Simulation summary

## NbVF6 (Fm-3m)
r²SCAN results
V/N: 16 Å^3/atom

## CsReI₂Cl₂ (C2/c)
r²SCAN results
V/N: 38 Å^3/atom

## Zn₂Mn₇S₉ (P3m1)
r²SCAN results
V/N: 21 Å^3/atom

## VSBr (Pmmn)
r²SCAN+rVV10 results
V/N: 22 Å^3/atom

## CoMn(TeO₃)₂ (Cm)
r²SCAN+U results
V/N: 15 Å^3/atom

## Nb₄NiSi (P4/mcc)
GGA-PBE results
V/N: 16 Å^3/atom

## Mg₂Au (Pnma)
GGA-PBE results
V/N: 19 Å^3/atom
experiment: volume = 19.01 Å³/atom (diffraction)

## delta-Ni₃Sb
GGA-PBE results
V/N: 13 Å^3/atom
experiment: volume = 13.02 Å³/atom (diffraction)

## TiAg (P4/mmm)
r²SCAN results
V/N: 17 Å^3/atom
experiment: volume = 17.17 Å³/atom (diffraction)

## Zr₃Ni₂PtAl₃ (P6̄2m)
r²SCAN results
V/N: 17 Å^3/atom

## NaAuCl₂ (C2/m)
r²SCAN+rVV10 results
V/N: 25 Å^3/atom

## MnU2N3 (Immm)
r²SCAN results
V/N: 13 Å^3/atom

## CeNi3Si2 (Cmmm)
r²SCAN results
V/N: 14 Å^3/atom

## La2AgO4 (I4/mmm)
r²SCAN results
V/N: 15 Å^3/atom

## ZnPtF₆ (R3̄)
HSE results
V/N: 13 Å^3/atom
experiment: volume = 12.37 Å³/atom (diffraction)

## CaBePN₃ (Pna2₁)
r²SCAN results
V/N: 10 Å^3/atom

## Mn8Al9Si7 (P4mm)
r²SCAN results
V/N: 12 Å^3/atom

## Hf₃As₆O₁₉F₄ (P1)
r²SCAN+rVV10 results
V/N: 15 Å^3/atom

## Sr3OsO6 (P21/c)
GGA-PBE results
V/N: 15 Å^3/atom

## BaBiO2Cl (Cmcm)
HSE results
V/N: 22 Å^3/atom

## NaMgBe₃F₉ (R3)
r²SCAN results
V/N: 13 Å^3/atom

## P₂O₂ClF₃ (P2₁)
r²SCAN+rVV10 results
V/N: 17 Å^3/atom

## Ni4Be5P (R-3m)
r²SCAN results
V/N: 9 Å^3/atom

## LiN₂ (P6₃/mmc)
r²SCAN results
V/N: 9 Å^3/atom

## LiFeO₂ (Immm)
r²SCAN+U results
V/N: 13 Å^3/atom

## CaPb₂Br₆ (R3̄m)
r²SCAN+rVV10 results
V/N: 34 Å^3/atom

## SrMnSiTe₄ (I4̄)
GGA-PBEsol results
V/N: 32 Å^3/atom

## Hf₃Nb₂Si₃ (P6₃/mcm)
GGA-PBE results
V/N: 18 Å^3/atom

## CuZn₂BS₄ (I4̄2m)
r²SCAN results
V/N: 17 Å^3/atom

## Co₅InGa₄ (P4/mmm)
r²SCAN results
V/N: 12 Å^3/atom

## CoMnF5 (C2/c)
r²SCAN+U results
V/N: 13 Å^3/atom

## NaMnTe₂ (P312)
r²SCAN results
V/N: 27 Å^3/atom